| Crystal | Symmetry | System | Functional | Remark | Result | experimental value |
|---|---|---|---|---|---|---|
| CuVTi2 | P42/mmc | constrained to the Ti2VAu lattice | WC | - | calculated band gap 0.00 eV | - |
| Ge3S2Se4 | P-3m1 | - | rVV10 | without LO-TO splitting | highest zone-center phonon 340 cm-1 | - |
| K3ClBr2 | P-3m1 | - | PBEsol+SOC | without LO-TO splitting | highest zone-center phonon 165 cm-1 | - |
| In4PAsSb2 | Pmm2 | - | PET-OMat-S (machine-learned potential) | - | volume 32.1 Å³/atom | - |
| InNiRuSc | F-43m | - | DFT (PBEsol) | without LO-TO splitting | highest zone-center phonon 238 cm-1 | - |
| Al3BN2P2 | Cm | - | HSE03 | - | calculated band gap 0.95 eV | - |
| Hf2TiSiO8 | I-4m2 | at 9 GPa | r2SCAN meta-GGA | - | lowest optical phonon at the zone centre (negative if imaginary) 72.44 cm⁻¹; mean lattice thermal conductivity at 300 K 5.403 W/(m K); lattice thermal conductivity across the c axis at 300 K 5.473 W/(m K); lattice thermal conductivity along the c axis at 300 K 5.262 W/(m K); mean lattice thermal conductivity at 300 K with a single isotope of each element 5.415 W/(m K) | - |
| TiSi2-type Al2Ru | - | -1.5% strain applied along the [010] axis | r2SCAN meta-GGA | without LO-TO splitting | highest zone-center phonon 475 cm-1 | - |
| Al4CuAg2Ir | P3m1 | -0.8% strain applied along the [11-20] axis | PET-MAD-S 1.6 (machine-learned potential) | without LO-TO splitting | highest zone-center phonon 372 cm-1 | - |
| GaAgNiSr | R3m | - | HSE06 hybrid DFT | - | lowest optical phonon at the zone centre (negative if imaginary) 75.29 cm⁻¹ | - |
| ZnCN2 (zinc cyanamide) | I-42d | -1% strain applied along the [110] axis | HSE06 hybrid DFT | - | calculated band gap 4.86 eV | unstrained ZnCN2 (I-42d): band gap = 4.32 eV (indirect gap) |
| AuY2Ge | Amm2 | - | HSE06 hybrid DFT | - | density of states within about 0.2 eV of the Fermi level 0.288 states/eV per atom; mean Fermi velocity 4.653 10⁵ m/s | - |
| CrMgH6 | R-3 | - | PBEsol+SOC | - | density of states within about 0.2 eV of the Fermi level 0.115 states/eV per atom; largest spin moment on one atom 2.219 μB; largest orbital moment on one atom, in size 0.010 μB | - |
| Sc6As3TeSe2 | C2/m | - | r2SCAN+D3(BJ)-ATM+SOC | - | density of states within about 0.4 eV of the Fermi level 0.428 states/eV per atom | - |
| CoMgGe | P4/nmm | +0.75% (001) biaxial strain | HSE06 hybrid DFT | - | lowest optical phonon at the zone centre (negative if imaginary) 148.6 cm⁻¹ | - |
| ZrPd2In | Fm-3m | - | r2SCAN+D3(BJ)-ATM | - | volume 17.7 Å³/atom | - |